| formula | space group | system | functional | remark | result | observed |
|---|---|---|---|---|---|---|
| In3PSbAs | Pmm2 | - | SevenNet-l3i5 (machine-learned potential) | - | formation energy -0.2 eV/atom | - |
| VNbC2 (110) | P4/mmm | 8.7 Å film | PBEsol | - | density of states within about 0.2 eV of the Fermi energy 0.555 states/eV per atom | - |
| Ga3P2As (010) | Cm | 11.7 Å film | PBE+D3(BJ) | - | valence band maximum below the vacuum level 5.2 eV | - |
| RuNiAl2 | Fm-3m | Ni-site Mn (Mn_Ni), 1 in 8 | MS2 | - | density of states within about 0.4 eV of the Fermi energy 0.358 states/eV per atom | - |
| PdPtSi2 (100) | Pmn2_1 | 7.2 Å film | revPBE | - | electron work function 4.7 eV | - |
| B1 lithium bromide | - | neutral Li vacancy defect (Vac_Li), 54-atom cell | PBEsol | - | calculated max. energy gap near EF 4.829 eV; calculated highest occupied to lowest unoccupied eigenvalue gap 0.000 eV | undoped LiBr (Fm-3m): optical gap 7.2 eV (lowest absorption peak) |
| Pt2GeCO2 | Pc | - | PBEsol | - | lowest Γ-point phonon frequency excluding acoustic modes (imaginary reported as negative) 75.95 cm-1 | - |
| tin monosulfide (SnS) | Pnma | (010) face, 6.0 Å film | MACE-MPA-0 (machine-learned potential) | - | specific surface energy 0.4 J/m^2 | - |
| FeCu3 (110) | P4/mmm | 5.4 Å film | LDA | - | density of states within about 0.2 eV of the Fermi energy 0.758 states/eV per atom; spin polarization near EF -61.66 %; largest local magnetic moment (spin contribution) 2.758 μB | - |
| MoVSeTe3 | P3m1 | Br substituting for Te (site 1 of 3), 1 in 12 | MACE-MPA-0 (machine-learned potential) | doubtful: it includes the strain energy of another functional's geometry | substitution energy 0.2 eV | - |
| ε-indium sulfide (0001) | - | 5.8 Å film | HSE06@PBE | - | calculated Eg 2.4 eV | bulk In2S3 (β, I41/amd): band gap 2.1 eV (indirect) |
| PtSSe | P2_1/m | - | PBE+D3(BJ) | - | mean layer spacing 4.767 Å | - |
| WS3 | P4/ncc | sheet, 3 layers | rev-vdW-DF2 | - | valence band maximum below the vacuum level 5.9 eV | - |
| GaAlP2 | R3m | - | PBE | - | volume 21 Å³/atom | - |
| PtSeTe | - | sheet | PBE | - | hole eff. mass (directional harmonic avg.) 0.884 mₑ | - |
| Mg2Cu | Fddd | (010) surface, 8.9 Å film | LDA | - | electron work function 4.0 eV | - |
| AlB2-type molybdenum diboride (11-20) | - | 7.5 Å film | vdW-DF-cx | doubtful: it includes the strain energy of another functional's geometry | specific surface energy 2.8 J/m^2 | - |
| ZrTiSi4 | F222 | - | PBEsol | - | a-axis lattice constant 4.921 Å; length of lattice vector b 8.405 Å; c-axis lattice parameter 8.754 Å; density 4.612 g/cm3; average nearest-neighbour interatomic distance 2.591 Å; min. internuclear distance 2.575 Å | - |
| Sn4As3P | Pm-3m | P-site Te (Te_P), 1 in 4 | PBEsol | doubtful: it includes the strain energy of another functional's geometry | substitution energy -0.5 eV | - |
| AlCu2InO4 | P-3m1 | neutral Cu vacancy defect (Vac_Cu), 32-atom cell | PBE | doubtful | net spin magnetization integrated over the cell 1 μB | - |
| potassium trisulfide (K2S3) | Cmc2_1 | (100) face, 3.7 Å film | PBE | - | specific surface energy 0.3 J/m^2 | - |
| cuprous oxide (Cu2O) | Pn-3m | O-site F (F_O), 1 in 8 | PBEsol | - | substitution energy 1.4 eV | - |
| AsP | R3m | (11-20) surface, 12.7 Å film | LDA | doubtful: it includes the strain energy of another functional's geometry | specific surface energy 0.8 J/m^2 | - |
| CoNiSi | F-43m | - | PBEsol | - | density of states within about 0.2 eV of the Fermi energy 1.591 states/eV per atom; mean carrier speed at the Fermi energy 1.942 10⁵ m/s; spin polarization near EF -64.88 %; largest local magnetic moment (spin contribution) 1.174 μB | - |